DFT results

formula; space group; system; observed; functional; remark; result
La2GeBr2; R-3m; two-dimensional structure, thickness 1 layer; -; r2SCAN+rVV10; -; ionization energy 4.90 eV
ZrTiSi2; Pmn21; -; -; PET-MAD-S 1.6 (machine-learned potential); without LO-TO splitting; highest Γ-point phonon frequency 418 1/cm
W2MoS6; -; two-dimensional structure; -; HSE06@PBE; -; "theoretical largest spacing between adjacent energy levels near the Fermi level 2.479 eV; theoretical energy of the lowest unoccupied state relative to the highest occupied state 2.479 eV"
Si3CGe2; Cm; neutral antisite germanium on the silicon sublattice (next to 1 C), 30 atoms/cell; -; PBE; -; electronic density of states near the Fermi level (within about 0.4 eV) 0.095 states/eV per atom
PbHg2Zn3Se6; Cm; -; -; PBE0; -; theoretical band gap 2.38 eV
face-centered cubic Sc; -; -; a = 4.541 Å (diffraction); PBEsol; -; lattice constant a 4.552 Å
ε-InSe; P-6m2; iodine replacing selenium (site 2 of 2), substituted fraction x = 1/16; -; PET-OMat-S+D3(BJ) (machine-learned potential); -; substitutional energy 0.41 eV
α-TiPt; -; -; -; PBE; -; electronic density of states near the Fermi level (within about 0.4 eV) 1.037 states/eV per atom
MnCoP; Pnma; (010) surface, 5.1 Å thick film; -; PBE; -; largest single-site spin moment (m_max) 3.069 μ_B
LaEuVPO8; I-4m2; -; -; MS2; doubtful: it includes the strain energy of another functional's geometry; ΔEf -3.01 eV per atom
Ga2PAs; R3m; (11-20) surface, 3.9 Å film; -; PBE; doubtful: it includes the strain energy of another functional's geometry; surface energy per unit area 0.51 J/m²
Ge2Sn3SiN8; C2; -; -; SevenNet-l3i5 (machine-learned potential); -; "polycrystalline shear wave velocity 3.203 km s⁻¹; Debye temperature ΘD from the average sound velocity 451.5 K"